First-principles data

hexagonal FeInO3 in P63/mmc by r²SCAN+rVV10 → largest atom-resolved magnetic moment 3.67 μB, μ0M 0.00 T, magnetic energy difference ΔE = E_other − EFM (lowest-energy other order) -279 meV per magnetic atom
delafossite AgScO2 in R-3m by r²SCAN+rVV10 → density 5.63 g/cm^3, signed distance to the hull of all other phases (positive above) -24 meV/atom, atomization energy per atom 5.80 eV atom⁻¹
TbPd6Au in Fm-3m by DFT-r2SCAN → volume 16.3 Å3/atom
BaGaSn in P-6m2 by DFT-r2SCAN → magnetic moment per atom 0.00 μ_B/atom
KNiCrF6 in F-43m, transition: Curie by r²SCAN+U fit to orders → mean-field estimate of the Curie point from Jij fitted to spin-configuration energies 141 K, Weiss temperature θ from a fit to spin-configuration energies 134 K, width of the magnon spectrum from mapping the energies of magnetic orders onto a spin model 61 meV, Dsw (energy-mapping method) 68 meV Å²
tricobalt boride in Pnma by DFT-PBE → density 8.31 g/cm^3, signed distance to the hull of all other phases (positive above) 16 meV/atom, atomization energy per atom 5.51 eV atom⁻¹, D(EF) 0.92 per eV per atom [experiment: density 8.131 g/cm³ (X-ray)]
lithium cyanide in Pnma by DFT-PBE → volume 18.3 Å3/atom [experiment: volume 17.69 Å³/atom (diffraction)]
ordered SmMg1.5Hg0.5 in R-3m by DFT-r2SCAN (remark: 4f moments left out) → magnetic moment per atom 0.00 μ_B/atom
LiVRh6B in F-43m by the learned potential PET-OMATPES, at its own relaxed structure and not DFT's → average atomic volume at the MLIP-relaxed geometry 13.02 Å3/atom, MLFF formation energy at the MLFF-optimized geometry -0.300 eV atom⁻¹, energy above the convex hull after relaxation with a machine-learned potential alone 95 meV/atom
NbPdSi in Pnma by DFT-PBE → magnetic moment per atom 0.00 μ_B/atom
Tl2LuInSe4 in I-42m by r²SCAN+rVV10 → magnetic moment per atom 0.00 μ_B/atom
CeNi5Sb3 in Cmcm by DFT-r2SCAN → formation energy -0.39 eV atom⁻¹